DFT results

Compound  Symmetry  System  Theory  Remark  Result  experiment
ceria (CeO$_2$)  -  -  HSEsol  -  calculated largest energy gap near the Fermi level 3.569 eV; calculated energy gap between occupied and unoccupied states 3.569 eV  band gap = 3.2 eV (fluorite, single crystal, UV-visible absorption)
beta-InSe  P63/mmc  Al substituting for Se, 1 in 16  DD-RSH-CAM  doubtful: the moment doesn't fit the electron count, so bands are partly filled on this k-mesh  total spin magnetic moment of the cell 1.5 Bohr magnetons; maximum local spin moment 0.179 Bohr magnetons  -
ordered Hg$_{0.75}$Zn$_{0.25}$Te  I$\bar{4}$2m  -  Stillinger-Weber (force field)  -  VRH shear modulus G 15.68 GPa; isotropic Young's modulus in the Voigt–Reuss–Hill (VRH) scheme 42.12 GPa; elastic constant C$_{11}$ 60.61 GPa; elastic constant C$_{12}$ 36.58 GPa; elastic constant C$_{13}$ 36.77 GPa; elastic constant C$_{33}$ 60.60 GPa  -
D022 NbAl$_3$  I4/mmm  Be substitutional on Al (BeAl) (site 1 of 2), 3.7% Be  AM05  -  mean density of states in a window of roughly ±0.4 eV centred on E$_F$ 0.215 states/eV per atom  -
ScZrGe(001) slab  P4/nmm  7.5 Å film  PBEsol  -  surface energy σ 1.07 J m-2  -
La$_3$RhSe$_2$(110) slab  I4/mmm  12.1 Å film  PBEsol  -  mean density of states in a window of roughly ±0.2 eV centred on E$_F$ 0.849 states/eV per atom  -
Mg$_3$BN$_3$  P6$_3$/m  -  PBEsol  -  low-frequency dielectric constant 12.3  -
Co$_2$PdSi$_2$(100) slab  P4/mbm  13.2 Å film  LDA  -  E$_{vac}$ − E$_F$ 5.11 eV  -
pilsenite (Bi$_4$Te$_3$)  -  Sb substitutional on Bi (SbBi) (6-fold site), 3.57% Sb  r2SCAN  -  lattice constant a 4.463 Å; cell parameter along the c axis 43.78 Å; mean dopant-site bond length (CN = 6) 3.133 Å; volume change per atom 0.026 %  -
RbBeF$_3$(001) slab  P2$_1$2$_1$2$_1$  6.3 Å film  r²SCAN+D3(BJ)  -  calculated bandgap energy 7.36 eV  -
CuAl2O4  Fddd  Ge substituting for Cu, 1 in 4  HSEsol  doubtful: the cells may differ in a second way, such as a distortion that only some of them made, so their differences needn't come from the stated change  mean density of states in a window of roughly ±0.4 eV centred on E$_F$ 0.087 states/eV per atom  -
CaTiGe$_2$O$_7$  C2  F substitutional on O (FO) (site 2 of 4), 1 in 21  r2SCAN  -  ΔE$_{sub}$ 0.47 eV  -